{"formula": "BaCaSc2F10", "sg": "I4/mmm", "xc": "r2SCAN", "remark": "without LO-TO splitting", "highest Γ-point phonon frequency [cm⁻¹]": 508}
{"formula": "Ni3PdSi4", "sg": "P21/m, no. 11", "xc": "r2SCAN", "remark": "without LO-TO splitting", "highest Γ-point phonon frequency [cm⁻¹]": 414}
{"formula": "CuNi(CN)4", "sg": "Cmcm, no. 63", "xc": "r²SCAN+rVV10", "remark": "without LO-TO splitting", "highest Γ-point phonon frequency [cm⁻¹]": 2267, "experiment": "highest zone-centre phonon 2209 cm⁻¹ (powder, 295 K, Raman)"}
{"formula": "Sr2PtO3", "sg": "Immm, no. 71", "xc": "r2SCAN", "remark": "has imaginary modes; without LO-TO splitting", "highest Γ-point phonon frequency [cm⁻¹]": 645}